Computed values

KP3O8 [P-3, #147] / QSGW with the vertex / band gap by QSGW with the vertex: 9.82 eV / least direct gap by QSGW with the vertex: 9.97 eV
SrLaCuS3 [Pnma] / r2SCAN meta-GGA / density: 4.77 g/cm³ / energy above competing phases: -21 meV/atom / cohesive energy: 5.06 eV/atom
In2TeSe [P-6m2, #187] / HSE06 hybrid DFT / calculated band gap: 0.70 eV
CdAsP [P4_12_12, #92] / r2SCAN+rVV10 / mean surface energy of the equilibrium shape: 0.69 J/m² / share of the equilibrium shape on its main form of face: 23 % / flatness of the equilibrium shape: 1.08 / elongation of the equilibrium shape: 1 / sphericity of the equilibrium shape: 0.95 / formation energy of a 5 nm particle: 0.013 eV per atom
HgAs2O6 [P-31m, #162] / r2SCAN meta-GGA / volume: 11.5 Å³ per atom [expt.: volume = 11.28 Å³/atom (293 K, diffraction)]
(102) Co2ZnSi surface [P4/mmm, #123] / r2SCAN meta-GGA / adsorption energy of whole H2O in r2SCAN: -0.36 eV
Sc2HfN3 [P-3m1, #164] / DFT (PBEsol) / bulk modulus: 234 GPa
Bi3ScSi6O18 [P3, #143] / r2SCANh / calculated least direct gap: 4.97 eV / calculated band gap with spin-orbit coupling: 4.67 eV / density: 5.01 g/cm³ / energy above competing phases: 47 meV/atom
CdBe2Se3 [Fdd2, #43], substitutional P on the Se site / the study of a defect (r2SCAN, against HSE06's band edges, with one trapped carrier's self-interaction removed) / defect's formation energy in mid-gap, under the growth that favours it: 0.30 eV / defect's formation energy in mid-gap on its cheapest site, under the growth that favours it: 0.26 eV
Pd4Zn [R-3m, #166] / r2SCAN+rVV10 / bulk modulus: 182 GPa
ZnV2O4 [I4_1/a, #88] / r2SCAN+U / bulk modulus: 188 GPa
Y3Zn3Al2 [Cmcm, #63] / r2SCAN meta-GGA / density: 5.06 g/cm³ / energy above competing phases: 11 meV/atom / cohesive energy: 3.47 eV/atom / states at Fermi level: 0.63 per eV per atom